First-principles data

When CoSi (P213) at ambient pressure is measured, the C11 is 345.3 GPa (single crystal, 300 K), the C12 is 131.3 GPa (single crystal, 300 K) and the C44 is 118.5 GPa (single crystal, 6.5 K, sound velocities). GGA-PBEsol predicts that ε-CoSi (at p = 4.5 GPa) has a shear modulus (Hill average) of 136.1 GPa, a Young's modulus (Hill average) of 348.3 GPa, an elastic constant C11 of 442.0 GPa, an elastic constant C12 of 173.5 GPa, an elastic constant C44 of 137.4 GPa and a Poisson's ratio (Hill average) of 0.279. PET-OMAD-S (machine-learned potential) gives zircon-type YAsO4 in #141 a shear modulus (Hill average) of 56.67 GPa, a Young's modulus (Hill average) of 148.8 GPa, an elastic constant C11 of 232.2 GPa, an elastic constant C12 of 44.14 GPa, an elastic constant C13 of 90.84 GPa and an elastic constant C33 of 307.7 GPa. Measurements on SrF2 (Fm-3m) find a shear modulus of 35 GPa (cubic, polycrystal, 293 K), a Young's modulus of 90 GPa (cubic, 293 K, polycrystal average from single-crystal data), a C11 of 125 GPa (single crystal, 298 K, adiabatic), a C12 of 43.05 GPa (fluorite, single crystal, 300 K, ultrasonic) and a C44 of 32.91 GPa (fluorite, single crystal, 77 K, ultrasonic). GGA-PBEsol gives cubic SrF2 a shear modulus (Hill average) of 34.45 GPa, a Young's modulus (Hill average) of 89.50 GPa, an elastic constant C11 of 126.1 GPa, an elastic constant C12 of 48.24 GPa and an elastic constant C44 of 31.74 GPa. Measurements on Mg3Sb2 (P-3m1) find a shear modulus of 15.7 GPa (resonant ultrasound spectroscopy) and a Young's modulus of 41 GPa (approximate value). GGA-PBEsol predicts that trigonal Mg3Sb2 has a shear modulus (Hill average) of 18.34 GPa, a Young's modulus (Hill average) of 48.49 GPa, an elastic constant C11 of 76.57 GPa, an elastic constant C12 of 40.08 GPa, an elastic constant C13 of 23.60 GPa and an elastic constant C33 of 82.24 GPa. PET-OMAD-S (machine-learned potential) predicts that Ti2NbB6 in #166 has a shear modulus (Hill average) of 229.0 GPa, a Young's modulus (Hill average) of 516.2 GPa, a highest zone-centre vibration of the computed cell of 881.6 cm⁻¹, an energy of mixing from TiB2 and NbB2 in the P6/mmm structure of -15.13 meV/atom, a Poisson's ratio (Hill average) of 0.127 and a longitudinal speed of sound in a polycrystal of 9.934 km/s. As measured, unstrained GeTe (R3m) has a shear modulus of 20 GPa (resonant ultrasound spectroscopy at room temperature) and a Young's modulus of 50.9 GPa (resonant ultrasound spectroscopy at room temperature). GGA-PBEsol predicts that α-GeTe in #160 ((0001) biaxial strain, ε = +1.2%) has a shear modulus (Hill average) of 28.85 GPa, a Young's modulus (Hill average) of 70.37 GPa, an elastic constant C11 of 100.6 GPa, an elastic constant C12 of 16.08 GPa and an elastic constant C13 of 24.49 GPa. PET-OMat-S (machine-learned potential) gives TiSiO4 in #119 a shear modulus (Hill average) of 88.59 GPa, a Young's modulus (Hill average) of 232.1 GPa, an elastic constant C11 of 356.1 GPa, an elastic constant C12 of 122.5 GPa, an elastic constant C13 of 147.6 GPa and an elastic constant C33 of 287.3 GPa. PET-OMAD-S (machine-learned potential) gives Mo2CSi in #187 a shear modulus (Hill average) of 143.3 GPa, a Young's modulus (Hill average) of 361.9 GPa, an elastic constant C11 of 387.8 GPa, an elastic constant C12 of 187.2 GPa, an elastic constant C13 of 171.9 GPa and an elastic constant C33 of 454.7 GPa. GGA-PBEsol gives cristobalite-type BPO4 in I-4 a shear modulus (Hill average) of 59.66 GPa, a Young's modulus (Hill average) of 132.5 GPa, an elastic constant C11 of 144.4 GPa, an elastic constant C12 of -37.97 GPa and an elastic constant C13 of 43.67 GPa. In the lab, CdSe (F-43m) shows a Young's modulus of 53 GPa (film, on GaSb (211)B substrate, nanoindentation). In the lab, CdSe (P63mc) shows a shear modulus of 15.3 GPa. GGA-PBEsol gives zinc-blende CdSe in #216 a shear modulus (Hill average) of 15.35 GPa, a Young's modulus (Hill average) of 41.87 GPa, an elastic constant C11 of 62.79 GPa, an elastic constant C12 of 45.31 GPa and an elastic constant C44 of 22.38 GPa. Measurements on unstrained BP (F-43m) find a shear modulus of 136 GPa, a Young's modulus of 324 GPa and a Poisson's ratio of 0.19. GGA-PBEsol predicts that wurtzite BP ((11-20) biaxial strain, ε = -3.6%) has a shear modulus (Hill average) of 172.4 GPa, a Young's modulus (Hill average) of 407.4 GPa, an energy relative to the unstrained cell of 45.56 meV/atom, a mean in-plane stress, positive in tension of -18.36 GPa, a Poisson's ratio (Hill average) of 0.181 and a longitudinal speed of sound in a polycrystal of 11.77 km/s. GGA-PBE gives Mg4SnSi in P4/mmm a shear modulus (Hill average) of 32.46 GPa, a Young's modulus (Hill average) of 79.22 GPa, an energy of mixing from Mg2Si and Mg2Sn in the Fm-3m structure of 20.05 meV/atom, a Poisson's ratio (Hill average) of 0.220, a longitudinal speed of sound in a polycrystal of 5.639 km/s and a transverse speed of sound in a polycrystal of 3.377 km/s. When ZnTe (F-43m) is measured, the shear modulus is 23.5 GPa, the Young's modulus is 60 GPa (polycrystal, 298 K), the C11 is 71.3 GPa (cubic), the C12 is 40.78 GPa (cubic, single crystal, 298 K) and the C44 is 31.15 GPa (cubic, single crystal, 298 K, constant E). PET-OMAD-S (machine-learned potential) gives ZnTe in F-43m a shear modulus (Hill average) of 23.49 GPa, a Young's modulus (Hill average) of 60.78 GPa, an elastic constant C11 of 68.95 GPa, an elastic constant C12 of 39.18 GPa, an elastic constant C44 of 31.90 GPa and a highest zone-centre vibration of the computed cell of 183.9 cm⁻¹. GGA-PBEsol predicts that rock-salt ScN in #225 has a shear modulus (Hill average) of 165.3 GPa, a Young's modulus (Hill average) of 393.9 GPa, an elastic constant C11 of 426.0 GPa, an elastic constant C12 of 106.3 GPa, an elastic constant C44 of 169.0 GPa and a highest zone-centre vibration of the computed cell of 534.6 cm⁻¹. GGA-PBEsol predicts that scheelite-type BaWO4 has a shear modulus (Hill average) of 25.09 GPa, a Young's modulus (Hill average) of 66.47 GPa, an elastic constant C11 of 98.06 GPa, an elastic constant C12 of 59.62 GPa, an elastic constant C13 of 44.00 GPa and an elastic constant C33 of 83.09 GPa. PET-OMAD-S (machine-learned potential) gives CaZnC2O6 in R-3 a shear modulus (Hill average) of 38.03 GPa, a Young's modulus (Hill average) of 100.9 GPa, an elastic constant C11 of 188.4 GPa, an elastic constant C12 of 86.40 GPa, an elastic constant C13 of 66.15 GPa and an elastic constant C33 of 107.5 GPa. GGA-PBEsol predicts that B1 InN has a shear modulus (Hill average) of 104.6 GPa, a Young's modulus (Hill average) of 262.7 GPa, an elastic constant C11 of 287.6 GPa, an elastic constant C12 of 124.7 GPa, an elastic constant C44 of 123.7 GPa and a highest zone-centre vibration of the computed cell of 479.0 cm⁻¹. PET-OMAD-S (machine-learned potential) predicts that Al2NP in R-3m has a shear modulus (Hill average) of 53.88 GPa, a Young's modulus (Hill average) of 145.1 GPa, an elastic constant C11 of 206.0 GPa, an elastic constant C12 of 159.6 GPa, an elastic constant C13 of 89.34 GPa and an elastic constant C33 of 336.1 GPa. GGA-PBEsol gives GeSiO4 in #82 a shear modulus (Hill average) of 23.15 GPa, a Young's modulus (Hill average) of 53.59 GPa, an elastic constant C11 of 68.20 GPa, an elastic constant C12 of -17.59 GPa and an elastic constant C13 of 20.35 GPa. EAM (force field) predicts that TiPt2 in Cmmm has a shear modulus (Hill average) of 42.71 GPa, a Young's modulus (Hill average) of 119.6 GPa, a Poisson's ratio (Hill average) of 0.400, a longitudinal speed of sound in a polycrystal of 4.075 km/s, a transverse speed of sound in a polycrystal of 1.661 km/s and an elastic Debye temperature of 223.8 K. MACE-MPA-0 (machine-learned potential) predicts that TaNb in #221 has a shear modulus (Hill average) of 20.13 GPa, a Young's modulus (Hill average) of 58.16 GPa, an elastic constant C11 of 230.2 GPa, an elastic constant C12 of 145.8 GPa, an elastic constant C44 of 11.64 GPa and a Poisson's ratio (Hill average) of 0.444. Stillinger-Weber (force field) predicts that HgZnS2 in #156 has a shear modulus (Hill average) of 28.11 GPa, a Young's modulus (Hill average) of 76.12 GPa, an elastic constant C11 of 130.4 GPa, an elastic constant C12 of 67.39 GPa, an elastic constant C13 of 63.97 GPa and an elastic constant C33 of 130.2 GPa. PET-OMAD-S (machine-learned potential) predicts that TaMo2 in I4/mmm has a shear modulus (Hill average) of 83.68 GPa, a Young's modulus (Hill average) of 224.4 GPa, a Poisson's ratio (Hill average) of 0.341, a longitudinal speed of sound in a polycrystal of 5.183 km/s, a transverse speed of sound in a polycrystal of 2.548 km/s and an elastic Debye temperature of 337.9 K. PET-OMAD-S (machine-learned potential) predicts that CaRu2Ge2 in #139 has a shear modulus (Hill average) of 51.26 GPa, a Young's modulus (Hill average) of 132.9 GPa, an elastic constant C11 of 183.6 GPa, an elastic constant C12 of 61.49 GPa, an elastic constant C13 of 84.50 GPa and an elastic constant C33 of 151.7 GPa. PET-OMAD-S (machine-learned potential) predicts that YScInN3 in #156 has a shear modulus (Hill average) of 98.21 GPa, a Young's modulus (Hill average) of 248.7 GPa, an elastic constant C11 of 335.6 GPa, an elastic constant C12 of 110.5 GPa, an elastic constant C13 of 94.31 GPa and an elastic constant C33 of 324.6 GPa. PET-OMAD-S (machine-learned potential) gives Hf2MgB6 in #166 a shear modulus (Hill average) of 187.6 GPa, a Young's modulus (Hill average) of 431.8 GPa, a highest zone-centre vibration of the computed cell of 811.2 cm⁻¹, an energy of mixing from MgB2 and HfB2 in the P6/mmm structure of 16.58 meV/atom, a Poisson's ratio (Hill average) of 0.151 and a longitudinal speed of sound in a polycrystal of 7.319 km/s. GGA-PBEsol gives Zn3HgTe4 in #215 a shear modulus (Hill average) of 20.63 GPa, a Young's modulus (Hill average) of 54.27 GPa, a highest zone-centre vibration of the computed cell of 182.0 cm⁻¹, an energy of mixing from ZnTe and HgTe in the F-43m structure of 10.36 meV/atom, a Poisson's ratio (Hill average) of 0.316 and a longitudinal speed of sound in a polycrystal of 3.463 km/s. GGA-PBEsol gives MgB2C2 in #164 a shear modulus (Hill average) of 182.8 GPa, a Young's modulus (Hill average) of 434.5 GPa, an elastic constant C11 of 666.0 GPa, an elastic constant C12 of 56.26 GPa and an elastic constant C13 of 100.5 GPa. Experiment gives MgO (Fm-3m) a shear modulus of 128 GPa (cubic, polycrystal, 293 K), a Young's modulus of 303.4 GPa (ceramic), a C11 of 296 GPa (single crystal, 298 K), a C44 of 148 GPa (single crystal, 298 K, adiabatic) and a transverse speed of sound of 6.05 km/s (periclase, 298 K, isotropic aggregate (VRH)). PBEsol+D3(BJ) predicts that rock-salt MgO has a shear modulus (Hill average) of 143.1 GPa, a Young's modulus (Hill average) of 333.6 GPa, an elastic constant C11 of 335.7 GPa, an elastic constant C44 of 154.9 GPa and a transverse speed of sound in a polycrystal of 6.296 km/s. PET-MAD-S 1.6 (machine-learned potential) gives LaRuC in #129 a shear modulus (Hill average) of 48.05 GPa, a Young's modulus (Hill average) of 123.8 GPa, an elastic constant C11 of 187.6 GPa, an elastic constant C12 of 91.92 GPa, an elastic constant C13 of 56.40 GPa and an elastic constant C33 of 123.0 GPa. MACE-MPA-0 (machine-learned potential) predicts that TaNbMo2 in #10 has a shear modulus (Hill average) of 78.33 GPa, a Young's modulus (Hill average) of 213.0 GPa, a Poisson's ratio (Hill average) of 0.359, a longitudinal speed of sound in a polycrystal of 5.570 km/s, a transverse speed of sound in a polycrystal of 2.609 km/s and an elastic Debye temperature of 341.4 K. DFT-LDA predicts that zinc-blende BeSe has a shear modulus (Hill average) of 56.18 GPa, a Young's modulus (Hill average) of 137.8 GPa, an elastic constant C11 of 137.6 GPa, an elastic constant C12 of 56.92 GPa, an elastic constant C44 of 70.15 GPa and a highest zone-centre vibration of the computed cell of 620.2 cm⁻¹.